First-principles data

BaTiO3 (Amm2) (+4.5% uniaxial strain along [100]) was studied in DFT-LDA, where its hole mass (harmonic mean over directions) equals 1.197 m_e. InGaNSb (Pmm2) was studied in DFT (PBE), where its volume equals 22 Å³ per atom. Within PET-OMat-S (machine-learned potential), ordered Ta0.25Nb0.75N (Cmmm) is found to have a formation energy of -0.9 eV per atom. A sheet of MgPbO2 (+1% biaxial strain in its plane) was studied in HSE06@PBE, where its computed band gap equals 3.0 eV. VNbS4 (P2/m) was studied in r2SCAN meta-GGA, where its magnetic moment equals 0.3 μB per atom. Within BLYP, wurtzite InAs (P63mc) is found to have a bulk modulus of 38 GPa. In the lab, InAs (phase not stated) shows a bulk modulus of 57.9 GPa (293 K, from single-crystal elastic constants). Ba2ZrTiO6 (P4/mmm) (+2% biaxial strain in the (001) plane) was studied in MACE-MPA-0+D3(BJ) (machine-learned potential), where its volume equals 14 Å³ per atom. A sheet of MoTe2 (-1.6% uniaxial strain in its plane, at right angles to a shortest lattice vector) was studied in HSE06@PBE, where its computed band gap equals 1.6 eV. willemite-II silicon nitride (I-43d) was studied in DFT (PBEsol), where its lattice constant a equals 6.457 Å, its density equals 3.462 g/cm³, its mean distance to the nearest neighbour equals 1.748 Å, its shortest distance from N to its first shell of neighbours equals 1.748 Å and its longest distance from N to its first shell of neighbours equals 1.748 Å. Experiment gives Si3N4 (phase not stated) a density of 3.19 g/cm³ (fibre). Within PET-OMAD-S (machine-learned potential), WNiSi (Amm2) (at 12 GPa) is found to have a volume of 12 Å³ per atom. NaS (sodium disulfide) (F-43m) was studied in DFT (PBE), where its formation energy equals -0.1 eV per atom. When Na2S2 (P-62m) is measured, the formation enthalpy is -397 kJ/mol, or -1.029 eV/atom (298 K). Within PET-OMat-S+D3(BJ) (machine-learned potential), a 2D slab of ordered In0.5Ga0.5Se is found to have a lowest optical phonon at the zone centre (negative if imaginary) of 41.96 cm⁻¹. Within DFT (PBEsol), VBiAl2O6 (R3) (remark: doubtful: it includes the strain energy of another functional's geometry) is found to have a formation energy of -2.4 eV per atom. Within DFT (PBE), a 2D slab of NbSe2 (niobium diselenide) (+0.5% uniaxial strain in its plane, at right angles to a shortest lattice vector) is found to have a work function of 5.5 eV. Na2LiGdGa8 (P6/mmm) was studied in PBE+U, where its formation energy equals -0.3 eV per atom. Within PET-MAD-S 1.6 (machine-learned potential), Ga3Al3N5P (P3m1) is found to have a shear modulus (Hill average) of 87.95 GPa, a Young's modulus (Hill average) of 224.7 GPa, an elastic constant C11 of 280.7 GPa, an elastic constant C12 of 116.0 GPa, an elastic constant C13 of 98.63 GPa and an elastic constant C33 of 325.0 GPa. Within DFT (PBEsol), ErNbMo4 (F-43m) (+2% uniaxial strain along [110]) is found to have a magnetic moment of 0.4 μB per atom. Within PET-OMat-S (machine-learned potential), wurtzite aluminum nitride (-2% uniaxial strain along [0001]) (remark: without LO-TO splitting) is found to have a highest zone-center phonon of 723 cm⁻¹. Experimentally, AlN (F-43m) has a highest zone-centre phonon of 646 cm⁻¹ (film, infrared spectroscopic ellipsometry). A sheet of Ga2TeSe was studied in DFT (PBEsol) (remark: without LO-TO splitting), where its highest zone-center phonon equals 291 cm⁻¹. Within SevenNet-l3i5 (machine-learned potential), SnSi2Ge3 (Imm2) (-3% uniaxial strain along [010]) (remark: without LO-TO splitting) is found to have a highest zone-center phonon of 354 cm⁻¹. Within HSE06@PBE, K3MoBr6 (Fm-3m) (on the lattice of K3MoCl6) is found to have a largest spin moment on one atom of 2.257 μB. Within DFT (PBE), PtAl3 (P4/mmm) (on the lattice of CuAl3) (remark: without LO-TO splitting) is found to have a highest zone-center phonon of 318 cm⁻¹. Ti3VSi4 (Pmmm) (-1.5% biaxial strain in the (010) plane) was studied in DFT (PBE), where its density of states within about 0.2 eV of the Fermi level equals 0.628 states/eV per atom, its energy relative to the unstrained cell equals 5.470 meV/atom and its mean in-plane stress, positive in tension equals -4.469 GPa. Within SevenNet-0+D3(BJ) (machine-learned potential), PbTaSbO6 (F-43m) is found to have a shear modulus (Hill average) of 60.50 GPa, a Young's modulus (Hill average) of 163.8 GPa, an elastic constant C11 of 379.5 GPa, an elastic constant C12 of 90.15 GPa, an elastic constant C44 of 30.64 GPa and a Poisson's ratio (Hill average) of 0.354.